First-principles data

[r2SCAN] BiO2 [F-43m]: V/N = 14.4 Å3/atom [observed: BiO2 (P21/m): volume = 23.80 Å³/atom (298 K, diffraction)]
[r2SCAN] CuRhSe4 [P21/c]: V/N = 18.8 Å3/atom